First-principles data

r²SCAN gives InCu2ScO4 in P-3m1 a lattice constant a of 3.266 Å, a c-axis length of 11.50 Å, a crystal density of 5.483 g/cm^3, an average nearest-neighbour interatomic distance of 1.911 Å, a shortest center-to-vertex distance in the Cu coordination polyhedron of 1.824 Å and a maximum distance from Cu to its first-shell neighbors of 1.839 Å.
PBEsol gives YMg2 in P63/mmc a lattice constant a of 3.314 Å, a c-axis length of 16.28 Å, a crystal density of 2.950 g/cm^3 and an average nearest-neighbour interatomic distance of 3.237 Å.
PBEsol gives scandium tantalate in P21 (+3% (100) biaxial strain) a lattice constant a of 4.894 Å, a unit cell dimension b of 5.211 Å, a c-axis length of 5.358 Å, a crystal density of 7.148 g/cm^3, an average nearest-neighbour interatomic distance of 2.024 Å and a shortest center-to-vertex distance in the Ta coordination polyhedron of 1.958 Å.
PBEsol gives TaGe2 in P6222 (-1.5% uniaxial strain along [0001]) a lattice constant a of 4.958 Å, a c-axis length of 6.637 Å, a crystal density of 11.50 g/cm^3, an average nearest-neighbour interatomic distance of 2.629 Å, a shortest center-to-vertex distance in the Ta coordination polyhedron of 2.642 Å and a maximum distance from Ta to its first-shell neighbors of 2.886 Å. When unstrained TaGe2 (CrSi2 type, P6222) is measured, the density is 11.28 g/cm³ (pycnometric). When unstrained TaGe2 (P6222) is measured, a = 4.938, c = 6.73 Å (diffraction).
PBEsol predicts that Pb4S2SeTe in Cmmm (+2% [010] uniaxial strain) has a lattice constant a of 8.623 Å, a unit cell dimension b of 12.45 Å, a c-axis length of 4.302 Å, a crystal density of 7.904 g/cm^3, an average nearest-neighbour interatomic distance of 3.029 Å and a shortest center-to-vertex distance in the Se coordination polyhedron of 2.977 Å.
PBEsol predicts that IrNi3GeSi3 in R3 (at 4.5 GPa) has a lattice constant a of 6.414 Å, a c-axis length of 7.956 Å, a crystal density of 9.231 g/cm^3, an average nearest-neighbour interatomic distance of 2.376 Å and a ⟨dNN⟩ (Ni site, 13-fold coordination) of 2.603 Å.
PBE predicts that ordered Ge0.75Si0.25 in P-4m2 (-1% [001] uniaxial strain) has a lattice constant a of 4.023 Å, a c-axis length of 5.613 Å, a crystal density of 4.496 g/cm^3, an average nearest-neighbour interatomic distance of 2.442 Å, a shortest center-to-vertex distance in the Si coordination polyhedron of 2.432 Å and a maximum distance from Si to its first-shell neighbors of 2.432 Å.
r2SCAN+D3(BJ) predicts that ZrGeTe4 in Cmc21 (-2.4% [001] uniaxial strain) has a lattice constant a of 4.014 Å, a unit cell dimension b of 16.35 Å, a c-axis length of 10.79 Å, a crystal density of 6.322 g/cm^3, an average nearest-neighbour interatomic distance of 2.724 Å and a shortest center-to-vertex distance in the Ge coordination polyhedron of 2.668 Å. As measured, ZrGeTe4 (orthorhombic layered, Cmc21) has a = 3.986, b = 15.95, c = 11.021 Å (single crystal XRD, on the paper's own axes).
PBE predicts that Zn2Cd4S5Te in P3m1 (under 2 GPa pressure) has a lattice constant a of 4.116 Å, a c-axis length of 20.19 Å, a crystal density of 4.867 g/cm^3, an average nearest-neighbour interatomic distance of 2.460 Å, a shortest center-to-vertex distance in the Zn coordination polyhedron of 2.315 Å and a maximum distance from Zn to its first-shell neighbors of 2.585 Å.
PBE predicts that orthorhombic zinc germanium nitride (-2.4% (001) biaxial strain) has a lattice constant a of 5.378 Å, a unit cell dimension b of 6.340 Å, a c-axis length of 5.308 Å, a crystal density of 6.093 g/cm^3, an average nearest-neighbour interatomic distance of 1.896 Å and a shortest center-to-vertex distance in the Zn coordination polyhedron of 2.016 Å. Experimentally, ZnGeN2 (Pna21) has a = 5.45 Å (powder, neutron diffraction, on the paper's own axes).
PBE predicts that Cu3CsS2 in P-3m1 (-4.5% [1-100] uniaxial strain) has a lattice constant a of 5.264 Å, a crystal density of 3.798 g/cm^3, an average nearest-neighbour interatomic distance of 2.416 Å and a maximum distance from Cs to its first-shell neighbors of 3.633 Å.
PBE predicts that PtCoRuSi6 in Imm2 (-1% (100) biaxial strain) has a lattice constant a of 3.926 Å, a unit cell dimension b of 5.866 Å, a c-axis length of 11.40 Å, a crystal density of 6.620 g/cm^3, an average nearest-neighbour interatomic distance of 2.352 Å and a shortest center-to-vertex distance in the Ru coordination polyhedron of 2.432 Å.
LDA gives Rh3OsB8 in Amm2 a lattice constant a of 4.611 Å, a unit cell dimension b of 5.794 Å, a c-axis length of 7.975 Å, a crystal density of 9.125 g/cm^3, an average nearest-neighbour interatomic distance of 1.901 Å and a shortest center-to-vertex distance in the Os coordination polyhedron of 2.128 Å.
PBEsol gives GeSi7 in Amm2 (+1% uniaxial strain along [001]) a lattice constant a of 3.861 Å, a unit cell dimension b of 7.713 Å, a c-axis length of 11.03 Å, a crystal density of 2.722 g/cm^3, an average nearest-neighbour interatomic distance of 2.363 Å and a shortest center-to-vertex distance in the Ge coordination polyhedron of 2.391 Å.
PBEsol gives Cd2BaS3 in Cmmm (under 4 GPa pressure) a lattice constant a of 5.115 Å, a unit cell dimension b of 14.99 Å, a c-axis length of 3.856 Å, a crystal density of 5.147 g/cm^3, an average nearest-neighbour interatomic distance of 2.598 Å and a shortest center-to-vertex distance in the Ba coordination polyhedron of 3.160 Å.
PBEsol predicts that lithium disilicate in Ccc2 has a lattice constant a of 5.833 Å, a unit cell dimension b of 14.69 Å, a c-axis length of 4.793 Å, a crystal density of 2.427 g/cm^3 and an average nearest-neighbour interatomic distance of 1.687 Å. Experiment gives it a = 5.807, b = 14.582, c = 4.773 Å (orthorhombic, diffraction, on the paper's own axes) and a density of 2.454 g/cm³ (orthorhombic).